Computed values

formula  symmetry  case  theory  remark  result  measured
BaP2Zn2  I4/mmm  -  PET-MAD-S 1.6 (machine-learned potential)  -  atomic volume 21.2 Å³ per atom  volume = 21.37 Å³/atom (diffraction)
Ca4AlGa3Si4H4  P3m1  -  GGA-PBEsol  -  formation energy from the elements -0.43 eV atom⁻¹  -
Gd3In5Ir6  Immm  -  PBE+U  -  net spin moment 1.55 μB per atom  -
CoPd  P-6m2  ε_[11-20] = -2.4%, uniaxial  GGA-PBEsol  -  mean lateral strain ε_lat 0.730 %  -
gold dioxide  Cmcm  -  r2SCAN meta-GGA  doubtful: it includes the strain energy of another functional's geometry  formation energy from the elements 0.21 eV atom⁻¹  -
Mn6InGaC2  P4/mmm  -  GGA-PBE  -  lattice constant a 3.861 Å; lattice constant c 7.860 Å; mass density 7.627 g/cm3; average nearest-neighbor distance 2.092 Å; shortest Mn–X distance (X in the first shell) 1.935 Å; longest Mn bond length in the first coordination shell 1.987 Å  -
S3SeWZr  P3m1  biaxial ε∥ = -2.4%, (0001) plane  PBE+D3(BJ)  -  strain-induced change in total energy 16.72 meV atom⁻¹; half-trace of the in-plane stress tensor (compression negative) -5.757 GPa  -
B6EuFe6Mn6  R-3m  -  PBE+U  -  net spin moment 0.71 μB per atom  -
B20 nickel monosilicide  -  -  DFT-LDA  -  atomic volume 10.8 Å³ per atom  NiSi (Pnma): volume = 12.09 Å³/atom (diffraction)
AlLa2MnO6  P4/mmm  under an applied pressure of 16 GPa  SCAN  -  net spin moment 0.33 μB per atom  -
H6Mg2Os  Fm-3m  biaxial ε∥ = +1%, (111) plane  PW91  -  atomic volume 8.3 Å³ per atom  -
BrO3Rb  R3m  in the CsO3Br lattice  GW (G₀W₀@PBE)  -  computed electronic band gap 6.74 eV  -